Simulation summary

compound; space group; case; lab value; functional; remark; theoretical smallest direct gap [eV]
RuPSe; P21/c; at 3 GPa; -; N12-SX; -; 1.624
C2 Cs1 Pt1 Rb1; No. 156; -; -; evGW0@r2SCAN; -; 1.875
InGa3As2Sb2; Amm2; -; -; HISS; -; 0.377
cubic magnesium dioxide; -; -3% biaxial strain in the (001) plane; MgO2 (Pa-3): optical gap 4.41 eV (nanostructure, UV-Vis absorption); HSE06 hybrid DFT; -; 6.372
Al2 B1 Ga1 Sb4; No. 25; -; -; SOGGA11-X; -; 2.275
Bi2 Mg1 O6 Zr1; No. 148; -; -; HSE06 hybrid DFT; -; 3.814
ordered KBa0.5Sr0.5I3; No. 146; -1.5% biaxial strain in the (0001) plane; -; LAK; -; 4.645
ordered Mg0.5Hg0.5Se; No. 122; -; -; HSE06 hybrid DFT; -; 1.642
rock-salt magnesium selenide; -; at 1.5 GPa; MgSe (zinc blende, F-43m) at ambient pressure: band gap 4.05 eV (300 K); DFT (PBEsol); -; 2.662
Ag1 Ba2 Cu1 Sb2; No. 187; -; -; mBEEF; doubtful: the gap is so narrow that the bands may be crossed or inverted; 0.383
BNT; No. 44; on the lattice of NaBiHf2O6; unstrained Bi0.5Na0.5TiO3 (rhombohedral perovskite, R3c): band gap 3.07 eV (powder, UV-vis absorption); HSE06 hybrid DFT; -; 4.258
Ba1 Cu1 O4; No. 2; -; -; r2SCAN meta-GGA; -; 0.945